Calculated properties

mBJ run on ZnSnSeTe (P3m1, #156) finished: hole mass (harmonic mean over directions) = 0.429 m_e
PW91 run on TlCuO2 (P6_3/mmc, #194) (remark: doubtful) finished: density of states within about 0.2 eV of the Fermi level = 0.342 states/eV per atom
PBEsol run on calcite-type InBO3 (R-3c, #167) finished: theoretical band gap = 2.85 eV; vs expt.: band gap = 5.4 eV (powder)
PBEsol run on ScZrIr4 (F-43m) finished: formation energy = -0.70 eV/atom
r2SCAN+rVV10 run on TiGeSi (F222) finished: formation energy = -0.48 eV/atom
PET-OMat-S (machine-learned potential) run on Sn2KBr5 (I4/mcm, #140) finished: volume = 33.9 Å³/atom
PBEsol run on AlTaO4 (P-4m2) (remark: doubtful) finished: mean electron effective mass = 0.79 m_e
PBE0@PBE run on CsSrCl3 (Cm) finished: theoretical smallest direct gap = 7.352 eV
PBEsol run on WMoPb2O8 (I-4, #82), ε_[110] = -3%, uniaxial (remark: doubtful) finished: hole mass (harmonic mean over directions) = 1.279 m_e
PBEsol run on L12 TiZn3 (Pm-3m) finished: elastic constant C44 = 86.48 GPa, Poisson's ratio (Hill average) = 0.309, longitudinal speed of sound in a polycrystal = 5.094 km/s, transverse speed of sound in a polycrystal = 2.678 km/s, elastic Debye temperature = 367.2 K
r2SCAN run on Ga2In4P3As3 (Cm, #8), strained +5.4% in shear between [001] and [010] finished: energy relative to the unstrained cell = 5.609 meV/atom, shear stress = 1.327 GPa
GW (G0W0 from PBE) run on Al3PAs2 (P3m1), +1.5% shear strain between [11-20] and [0001] finished: theoretical smallest direct gap = 2.642 eV
PBE run on Al2Ga2N3Sb (Pm, #6) finished: theoretical band gap = 0.00 eV
LDA run on Al2Cu3AgTi2 (Pm, #6), -4.5% biaxial strain parallel to (010) finished: density of states within about 0.2 eV of the Fermi level = 0.779 states/eV per atom, largest spin moment on one atom = 0.000 μB
SevenNet-0 (machine-learned potential) run on HfZnMgSe4 (C2/m, #12) finished: lowest optical phonon at the zone centre (negative if imaginary) = -84.45 cm⁻¹
GFN1-xTB (tight binding) run on WMo3S4Se4 (Pm), +1% biaxial strain in the (001) plane (remark: doubtful: it relaxed to a cell whose proportions differ from the given one's by over 8%) finished: hole mass (harmonic mean over directions) = 0.949 m_e, energy relative to the unstrained cell = 2.118 meV/atom, mean in-plane stress, positive in tension = 1.765 GPa